{"formula": "BaRhCoP2", "sg": "I-4m2", "xc": "HSE06", "incompressibility [GPa]": 100}
{"formula": "triclinic AgTeO", "sg": "P1", "case": "(001) plane strained biaxially by -1%", "xc": "PBEsol", "mean atomic volume [Å³/atom]": 19}
{"formula": "monoclinic GaInTe₂S", "sg": "Cm", "xc": "PET-OMAD-S+D3(BJ) (machine-learned potential)", "mean atomic volume [Å³/atom]": 26}
{"formula": "hexagonal W₂N", "sg": "P6₃/mmc", "case": "(101̄0) plane strained biaxially by +4.5%", "xc": "r²SCAN", "remark": "doubtful", "total energy per atom referenced to zero strain [meV atom⁻¹]": 81.06}
{"formula": "orthorhombic Hf₄N₄At₃Br", "sg": "Fmm2", "xc": "vdW-DF2", "CBM effective mass [m₀]": 0.48}
{"formula": "tetragonal Ir₂ZrHfAs₂", "sg": "P4̄m2", "xc": "PET-OMat-S (machine-learned potential)", "incompressibility [GPa]": 168}
{"formula": "omega-Fe", "xc": "HSE06", "mean atomic volume [Å³/atom]": 13, "lab value": "Fe (Im-3m): volume = 11.78 Å³/atom (diffraction)"}
{"formula": "tetragonal AlZn₂Mo", "sg": "P4/mmm", "case": "+1.5% shear, axes [100] and [001]", "xc": "r²SCAN+rVV10", "density of electronic states g(E) within roughly 0.2 eV on either side of the Fermi level [states/eV per atom]": 0.545, "Fermi-surface average of v_F [10⁵ m/s]": 3.828, "total energy per atom referenced to zero strain [meV atom⁻¹]": 1.136, "τ_shear [GPa]": 1.706}
{"formula": "tetragonal PtCa₂N₂", "sg": "I4/mmm", "xc": "r²SCAN", "density of electronic states g(E) within roughly 0.2 eV on either side of the Fermi level [states/eV per atom]": 0.771, "free-carrier plasma energy averaged over all directions [eV]": 2.968, "intraband plasma frequency ω_p (E ∥ ab) [eV]": 2.183, "ħω_p,c [eV]": 4.111, "mean ρ_0 × λ over crystal directions [10⁻¹⁶ Ω m²]": 16.58, "basal-plane ρλ [10⁻¹⁶ Ω m²]": 23.68}
{"formula": "cubic Cu₄AlTa", "sg": "F4̄3m", "xc": "SevenNet-l3i5 (machine-learned potential)", "Hill shear modulus [GPa]": 41.54, "aggregate Young's modulus Y (VRH) [GPa]": 113.9, "C11 [GPa]": 183.1, "C12 [GPa]": 128.6, "C44 [GPa]": 55.12, "polycrystalline Poisson's ratio ν (Hill average)": 0.371}
{"formula": "orthorhombic LuLaS₃", "sg": "Cmcm", "xc": "mTASK", "direction-averaged hole mass m_h (harmonic mean) [m₀]": 0.603}
{"formula": "tetragonal TiSrO₃", "sg": "I4/mcm", "xc": "LDA", "frequency of the lowest Γ-point optical mode (negative values denote imaginary frequencies) [cm⁻¹]": 40.00}
{"formula": "rhombohedral MgGeO₃", "sg": "R32", "xc": "PBEsol", "enthalpy of formation [eV/atom]": -2.2, "lab value": "MgGeO3 (phase not stated): formation enthalpy = -1208.3 kJ/mol (298 K)"}
{"formula": "monoclinic Ti₃ZrHf₂N₆", "sg": "C2/m", "case": "under 6 GPa", "xc": "PBEsol", "density of electronic states g(E) within roughly 0.4 eV on either side of the Fermi level [states/eV per atom]": 0.370}
{"formula": "orthorhombic Co₂N", "sg": "Pnnm", "case": "+3.6% shear, axes [010] and [100]", "xc": "PBEsol+DMFT", "long-time d-shell moment in the paramagnet (maximum over sites) [μB]": 0.390, "largest instantaneous d-electron local moment [μB]": 1.593, "QP mass enhancement": 1.669}
{"formula": "CaPdBr5", "sg": "C2/c", "xc": "HSE06", "mean atomic volume [Å³/atom]": 31}
{"formula": "tetragonal Mo₅V₂Ta", "sg": "I4/mmm", "xc": "PBEsol", "remark": "without LO-TO splitting", "highest optical phonon frequency at Γ [cm⁻¹]": 318}
{"formula": "monoclinic AsTe₂", "sg": "C2/m", "case": "+4.5% shear, axes [001] and [010]", "xc": "HSE06", "calculated energy gap [eV]": 0.0}
{"formula": "cubic Cu₂GdMg", "sg": "Fm3̄m", "xc": "PBEsol", "Debye temperature from elastic constants [K]": 223.7}
{"formula": "rhombohedral RhCaF₆", "sg": "R3̄", "xc": "r²SCAN", "mean atomic volume [Å³/atom]": 15}
{"formula": "trigonal Zn₄SSe₃", "sg": "P3m1", "xc": "MS-PBEl", "calculated energy gap [eV]": 1.8}
{"formula": "NaCl-type ScS", "case": "-1.5% uniaxial deformation along [001]", "xc": "HSE06", "frequency of the lowest Γ-point optical mode (negative values denote imaginary frequencies) [cm⁻¹]": 323.0}
{"formula": "rhombohedral TaLaCa₂O₆", "sg": "R3̄", "xc": "B3LYP", "C33 [GPa]": 202.6, "C44 [GPa]": 61.99, "polycrystalline Poisson's ratio ν (Hill average)": 0.281, "v_L (polycrystal) [km/s]": 6.252, "polycrystalline transverse sound velocity [km/s]": 3.451, "Debye temperature from elastic constants [K]": 466.4}
{"formula": "rhombohedral In₂V₂N", "sg": "R3̄m", "xc": "r²SCAN+SOC", "enthalpy of formation [eV/atom]": -0.5}
{"formula": "rhombohedral CaLi₂Na₂P₂", "sg": "R3̄m", "xc": "RS-DDH", "calculated lowest direct band-gap energy E_dir [eV]": 2.207}
{"formula": "Ag2ZnSiSSe3", "sg": "Cm", "xc": "r²SCANh", "calculated energy gap [eV]": 1.6}
{"formula": "4H-Ge", "case": "-1.6% uniaxial deformation along [112̄0]", "xc": "PET-OMat-S (machine-learned potential)", "frequency of the lowest Γ-point optical mode (negative values denote imaginary frequencies) [cm⁻¹]": 46.69}
{"formula": "orthorhombic SnCs₂Br₃ClI₂", "sg": "Fmm2", "xc": "r²SCAN", "density [g/cc]": 4.273, "mean nearest-neighbour distance [Å]": 2.938, "unit-cell edge length a [Å]": 10.92, "lattice constant b [Å]": 11.46, "c lattice constant [Å]": 11.35, "mean shortest distance from Br to any other atom [Å]": 2.646}
{"formula": "cubic CuRh₂Hf", "sg": "Fm3̄m", "xc": "HSE06", "incompressibility [GPa]": 196}
{"formula": "La4Ga2Si5Ge", "sg": "C2", "xc": "HSE06", "density of electronic states g(E) within roughly 0.4 eV on either side of the Fermi level [states/eV per atom]": 0.315, "mixing energy relative to La₂GaSi₃ and La₂GaGe₃ in the Imm2 structure [meV atom⁻¹]": 0.905}
{"formula": "cubic AlCoVLi", "sg": "F4̄3m", "case": "+2.4% equibiaxial strain in (001), other strain components zero", "xc": "PBEsol", "remark": "without LO-TO splitting", "highest optical phonon frequency at Γ [cm⁻¹]": 506}
{"formula": "orthorhombic PtIrMoW", "sg": "Pmmm", "xc": "r²SCAN+rVV10", "mean atomic volume [Å³/atom]": 15}